Calculated properties

Task: estimate the HSE06 hybrid DFT result for In2PAs (001) in P213, #198 (film 3.7 angstroms in thickness).
Answer: calculated minimum direct band gap 2.669 eV

Task: estimate the revTPSS result for Zn2STe (11-20) in R3m, #160 (film 8.1 angstroms in thickness).
Answer: calculated minimum direct band gap 2.086 eV

Task: estimate the HSE06 hybrid DFT result for a two-dimensional structure of BiSb3Te6 in Cm, #8 (2-layer slab).
Answer: calculated minimum direct band gap 0.692 eV
When bulk BiSb3Te6 (alloy, R-3m) is measured, the band gap is 0.17 eV (FTIR absorption edge).

Q: What does PBE0+D3(BJ)-ATM give for VNbO5 (010) in Cm, #8 (film 9.2 angstroms in thickness)?
A: The calculated minimum direct band gap is 4.136 eV.

Q: What does DFT (PBE) give for ZnSiS3 (010) in Cc, #9 (film 11.1 angstroms in thickness)?
A: The calculated minimum direct band gap is 2.125 eV.

Q: What does PBE0@PBE give for a (001) thin film of aluminium nitride (≈10-Å-thick layer)?
A: The calculated minimum direct band gap is 5.109 eV.

Q: What does HSE06@PBE give for a two-dimensional structure of tungstenite (tungsten(IV) sulfide) in P63/mmc, #194 (1-layer-thick film)?
A: The calculated minimum direct band gap is 2.351 eV.
Measurements on bulk WS2 (P63/mmc) find a smallest direct gap of 2.0 eV (300 K, A exciton transition energy, exciton binding not added).

Task: estimate the DFT (PBE) result for CdHfCl6 in R3.
Answer: calculated minimum direct band gap 3.728 eV

Q: What does HSE06@PBE give for gallium orthotantalate (110) in I41/amd, #141 (film 4.5 angstroms in thickness)?
A: The calculated minimum direct band gap is 4.254 eV.

Task: estimate the DFT (PBEsol) result for Al4GaAs5 (010) in Cm, #8 (film 4.0 angstroms in thickness).
Answer: calculated minimum direct band gap 1.952 eV

Q: What does HSE06 hybrid DFT give for the (100) surface of BiCuSeO in P4/nmm (7.7 Å film)?
A: The calculated minimum direct band gap is 1.309 eV.

Task: estimate the DFT-LDA result for Ga2InAs3 (100) in Imm2, #44 (film 4.1 angstroms in thickness).
Answer: calculated minimum direct band gap 1.630 eV